compound & space group & case & functional & remark & result & lab value \\
\hline
Ga$_{2}$InZnSr & C2, #5 & - & DFT-HSE06 & - & volume 23 Å³ per atom & - \\
InK$_{3}$Br$_{4}$ & I4/mmm, #139 & - & r2SCAN+SOC & - & formation energy -1.8 eV per atom & - \\
Al$_{3}$CoIr$_{2}$ & P4/mmm, #123 & - & DFT (LDA) & - & density of states within about 0.2 eV of the Fermi level 0.291 states/eV per atom; largest spin moment on one atom 0.000 μB & - \\
A15 V$_{3}$Ge & Pm-3n, #223 & -1.5% uniaxial strain along [001] & PET-OMAD-S (machine-learned potential) & - & volume 13 Å³ per atom & unstrained V3Ge (Pm-3n): volume 13.61 Å³/atom (diffraction) \\
Sr$_{2}$BaO$_{3}$ & P-3m1, #164 & - & DFT (LDA) & - & mean electron effective mass 0.53 electron masses & - \\
BaN$_{2}$ (barium pernitride) & I4/mmm, #139 & - & vdW-DF-C09 & - & density of states within about 0.2 eV of the Fermi level 0.569 states/eV per atom; mean Fermi velocity 5.415 10⁵ m/s; Drude plasma energy (mean over directions) 5.235 eV; Drude plasma energy (in the basal plane) 4.456 eV; Drude plasma energy (along c) 6.520 eV; resistivity times mean free path, ρλ (mean over directions) 10.60 10⁻¹⁶ Ω m² & - \\
tetragonal BaSrCa$_{2}$P$_{2}$O & I4mm & - & r2SCAN+rVV10 & - & theoretical band gap 1.1 eV & - \\
InPd & P6$_{3}$/mmc, #194 & - & DFT (LDA) & doubtful & mean Fermi velocity 8.825 10⁵ m/s & - \\
K4ZnSb2 & R-3m & +2% biaxial strain in the (10-10) plane & DFT-r2SCAN & - & strain normal to the (10-10) plane -1.041 % & - \\
MoNb$_{4}$ & I4/m, #87 & -0.5% biaxial strain in the (001) plane & DFT-r2SCAN & - & lowest optical phonon at the zone centre (negative if imaginary) 161.8 cm⁻¹ & - \\
ZnRhHf$_{4}$ & P4/mmm, #123 & - & DFT-PBEsol & - & density of states within about 0.2 eV of the Fermi level 0.614 states/eV per atom; shear modulus (Hill average) 62.81 GPa; Young's modulus (Hill average) 163.5 GPa; elastic constant C11 216.2 GPa; elastic constant C12 102.4 GPa; elastic constant C13 109.1 GPa & - \\
In$_{2}$SbGaAlAs$_{5}$ & Cm, #8 & +4.5% uniaxial strain along [001], other dimensions held & DFT-HSE06 & - & theoretical smallest direct gap 1.081 eV & - \\